First-principles data

Task: estimate the revPBE result for SnAu2InAg [#156] (at 4 GPa).
Answer: volume 22.2 Å³/atom

Task: estimate the r²SCAN result for TaTi2KO6 [#99] (at 10 GPa) (remark: not the ground state).
Answer: volume 11.7 Å³/atom

Q: What does GGA-PBE give for LuY2Ni3Sb3 [P3m1] (-1% uniaxial strain along [11-20])?
A: The volume is 21.0 Å³/atom.

Q: What does GGA-PBE give for C15 Pt2Ca [#227]?
A: The volume is 19.1 Å³/atom.

Task: estimate the GFN1-xTB (tight binding) result for ordered Sn0.2Si0.8C [#44] (ε_biax = -1% in the (001) plane).
Answer: volume 11.5 Å³/atom

Task: estimate the GGA-PBEsol result for ZnCdMgO3 [#164] (ε_biax = +1% in the (11-20) plane).
Answer: volume 10.8 Å³/atom

Experimentally, ScB2 (P6/mmm) has a volume of 10.08 Å³/atom (diffraction).
Task: estimate the LAK result for AlB2-type scandium diboride [#191].
Answer: volume 10.2 Å³/atom

Measurements on HfB2 (P6/mmm) find a volume of 9.90 Å³/atom (diffraction).
Task: estimate the optB88-vdW result for AlB2-type hafnium diboride [#191].
Answer: volume 9.9 Å³/atom